{"formula": "tin oxide (SnO)", "sg": "Cmce, #64", "xc": "r2SCAN+rVV10", "cell volume per atom [Å3/atom]": 18, "observed": "SnO (P4/nmm): volume 17.48 Å³/atom (diffraction)"}
{"formula": "L21 Pd2TiIn", "xc": "r2SCAN", "hyperbolic window width ΔE [eV]": 0.00, "C* (CIE L*C*h)": 15, "lightness in CIE L*a*b* colour space": 76, "red–green coordinate a*": -9, "CIELAB b*": 12, "minimum principal-axis plasma energy ħω_p,min [eV]": 3.90}
{"formula": "Zr2CoRu intermetallic", "sg": "Fm-3m, #225", "xc": "r2SCAN", "magnetic moment [Bohr magnetons per atom]": 0.3}
{"formula": "titanium niobium mercury carbide (Ti2NbHgC)", "sg": "P4/mmm, #123", "xc": "PBE", "magnetic moment [Bohr magnetons per atom]": 0.0}